Computed values

crystal, space group, system, method, remark, result, experiment
BaSr2Zr3O9, P-3m1, on the lattice of BaSr2Ti3O9, DFT-HSE06, -, calculated direct band gap 5.215 eV, -
AlB2-type TiB2, P6/mmm, -, DFT-PBE, -, mean atomic volume 8.6 Å3/atom, volume 8.55 Å³/atom (diffraction)
Sn2LaKO6, Amm2, (010) plane strained biaxially by -2%, DFT-PBE, doubtful, energy relative to the unstrained structure 10.70 meV atom⁻¹, -
Mo4Ti8CN3, P-3m1, P = 4 GPa, DFT-r2SCAN, -, a-axis lattice constant 2.903 Å; lattice parameter c 28.29 Å; theoretical density 6.599 g cm⁻³; average distance from each atom to its closest neighbor 2.267 Å; shortest bond length from Mo to its first coordination sphere 2.857 Å; largest Mo–ligand distance in the first coordination shell 2.903 Å, -
Bi2Ba2O2Se3, C2/m, +1.5% strain applied along the [010] axis, DFT-PBEsol, -, CBM effective mass 0.32 mₑ, -
stannous sulfide, Pnma, -1% strain applied along the [001] axis, HSE06@PBE, -, calculated Eg 0.89 eV, "unstrained SnS (orthorhombic (GeS-type, Pnma)): band gap 1.16 eV (single crystal, 20 K, x-polarised optical absorption)"
PbHgTe2, P3m1, -, r2SCAN+rVV10, -, ΔEf -0.16 eV atom⁻¹, -
GeSi2N4, Pm, "+3% uniaxial strain along [100], other dimensions held", DFT-PBEsol, -, CBM effective mass 0.40 mₑ, -
SnPbSe2, R-3m, -, r2SCAN+rVV10, doubtful: it includes the strain energy of another functional's geometry, ΔEf -0.55 eV atom⁻¹, -
Ni2PtFe, P2/m, "+2.25% (010) biaxial strain, out-of-plane dimension fixed", MACE-MPA-0 (machine-learned potential), -, energy relative to the unstrained structure 16.80 meV atom⁻¹; average in-plane stress (tensile positive) 8.860 GPa, -
AlNbC2, P3m1, -, PBEsol+SOC, doubtful: it includes the strain energy of another functional's geometry, ΔEf 0.04 eV atom⁻¹, -
Ga3InSe2S2, P3m1, -, HSE06@PBE, -, calculated Eg 1.57 eV, -
Al3ScO6, P-3m1, P = 4 GPa, DFT-PBE, -, static dielectric constant 14.5, -
CsCNO, Pnma, -, DFT-PBEsol, -, mean atomic volume 23.5 Å3/atom, -
iron trichloride, Pm-3m, P = 6 GPa, DFT-PBEsol, -, maximum local spin moment 3.425 μ_B, "FeCl3 (rhombohedral) at ambient pressure: ordered moment 4.3 μB (for Fe, neutron diffraction)"
L10 ZnPd, -, +1% strain applied along the [100] axis, DFT-PBEsol, -, mean atomic volume 13.8 Å3/atom, unstrained ZnPd (P4/mmm): volume 14.06 Å³/atom (diffraction)